DFT results

## AlScY2O6 (Fm-3m, #225), at 20 gigapascals
MACE-MPA-0 (machine-learned potential) results
volume: 10 Å^3/atom

## trigonal selenium, at 1 gigapascals
PET-OMat-S+D3(BJ) (machine-learned potential) results
volume: 24 Å^3/atom
lab value: Se (P3121) at ambient pressure: volume 27.26 Å³/atom (diffraction)

## GaCo3Mn3Si (P4mm, #99)
optB86b-vdW results
volume: 11 Å^3/atom

## ordered Ge0.5Si0.5O2 (P2_1, #4), uniaxial strain ε = -1.5% along [100]
PBEsol results
volume: 15 Å^3/atom

## AlCoO3 (R-3, #148), at 6 gigapascals
PET-MAD-S 1.6 (machine-learned potential) results
volume: 8 Å^3/atom

## InGa3P4 (R3m), +3% biaxial strain in the (0001) plane
PET-OMAD-S (machine-learned potential) results
volume: 22 Å^3/atom

## Si4C3Ge (Pmm2, #25)
GFN1-xTB (tight binding) results
volume: 15 Å^3/atom

## PbRbI2Br (Pmmm, #47), at 2 gigapascals
PBE+D3(BJ) results
volume: 39 Å^3/atom